HSE06@PBE run on thortveitite-type Cd2As2O7 [C2/m], -3.6% uniaxial strain along [001] finished: calculated direct gap Eg,dir = 3.892 eV
WC run on GaAlO₃ [R3c] finished: calculated direct gap Eg,dir = 3.909 eV [experiment: GaAlO3 (alloy, R-3c): band gap 6.45 eV (film, XPS energy-loss onset)]
DFT-PBE run on tantalum(V) oxide (Ta₂O₅) [Pmmn] finished: calculated direct gap Eg,dir = 2.807 eV [experiment: Ta2O5 (Amm2): band gap 4.0 eV (powder, diffuse reflectance)]
GW (G₀W₀@PBEsol) run on Al₂CS [R3m], uniaxial strain ε = +2% along [112̄0] finished: calculated direct gap Eg,dir = 2.562 eV